Simulation summary

Q: What does r2SCAN+D4 give for AlB₂Sb₃ in P6̄m2, No. 187?
A: The V/N is 22.9 Å3/atom.

Q: What does MACE-MPA-0+D3(BJ) (machine-learned potential) give for PbBr₂ (lead bromide) in P4₂/mnm, No. 136 (-0.5% biaxial strain in the (001) plane)?
A: The V/N is 38.1 Å3/atom.
Experimentally, unstrained PbBr2 (Pnma) has a volume of 30.34 Å³/atom (diffraction).